Crystal; Space group; System; experimental value; Functional; Remark; Result
KCu₄AsS₄; P2₁, no. 4; -; -; rev-vdW-DF2; -; calculated E_gap 1.20 eV
rock-salt CaS; Fm-3m; -; volume 23.03 Å³/atom (diffraction); HSE06; -; volume 23.1 Å³/atom
Ga₄SnSe₇; Pc, no. 7; -; volume 26.25 Å³/atom (293 K, diffraction); r2SCANh; -; volume 27.0 Å³/atom
CsCl-type ScCu; -; -; a = 3.256 Å (CsCl type, 298 K); RPBE; -; unit-cell edge length a 3.297 Å
half-Heusler TiNiSb; -; -; -; HSEsol; in its own antiferromagnetic order; net spin moment 0.00 Bohr magnetons per atom
iron(II) sulfate; Pnma, no. 62; -; -; PBE0; -; calculated minimum vertical gap between the valence and conduction bands 4.87 eV
Rb₃Sb₂Br₉; P3̄m1, no. 164; -; volume 37.89 Å³/atom (diffraction); BLYP; -; volume 43.0 Å³/atom
delafossite CuInO2; R-3m; -; volume 13.60 Å³/atom (diffraction); MS2; -; volume 13.7 Å³/atom
Eu2O2(SO4); C2/c; -; volume 12.36 Å³/atom (diffraction); revPBE; -; volume 13.3 Å³/atom
Li₂In₂GeSe₆; Cc, no. 9; -; volume 25.68 Å³/atom (296 K, diffraction); rev-vdW-DF2; -; volume 26.0 Å³/atom
α-SrSiO3; C2/c; -; a = 12.305, b = 7.129, c = 10.861 Å (single crystal, single-crystal diffraction, on the paper's own axes); PBE; -; "unit-cell edge length a 12.479 Å; lattice parameter b 7.230 Å; c-axis lattice parameter 10.979 Å"
YAG (Y3Al5O12); Ia-3d; -; formation enthalpy -7177 kJ/mol (298 K, calorimetry); r2SCAN+rVV10; -; ΔE_f -3.63 eV/atom
α-arsenic tritelluride; -; -; bulk modulus 24 GPa (powder, high-pressure X-ray diffraction); revTPSS, Reuss's bound, as under hydrostatic pressure; -; incompressibility 21 GPa
LiCa₃OsO₆; R3̄c, no. 167; -; -; LDA; in its own antiferromagnetic order; net spin moment 0.00 Bohr magnetons per atom
chernovite (yttrium arsenate); -; -; a = 7.039, c = 6.272 Å (chernovite, single crystal); HSE06; -; "unit-cell edge length a 7.062 Å; c-axis lattice parameter 6.277 Å"
α-anhydrous borax; -; r2SCAN-optimized structure; -; diffusion Monte Carlo; -; cohesive energy E_coh 6.09 eV/atom